Computed values

crystal & symmetry & case & method & result & lab value \\
\hline
orthorhombic platinum silicide & - & - & PET-OMAD-S (machine-learned potential) & mean atomic volume 14.9 Å³/atom & volume = 14.79 Å³/atom (diffraction) \\
Li₂AuGa & No. 216 & point defect Pb(Ga), 12.5% Pb doping & PBEsol & a-axis length 6.230 Å; average distance from the impurity site to the 8 nearest atoms 2.827 Å; change in average atomic volume 2.811 % & - \\
Al3GaSbAs3 & R3m & - & r²SCAN & CBM effective mass 0.15 m0 & - \\
GeSi₃ & No. 26 & - & PBEsol & mean atomic volume 20.6 Å³/atom & - \\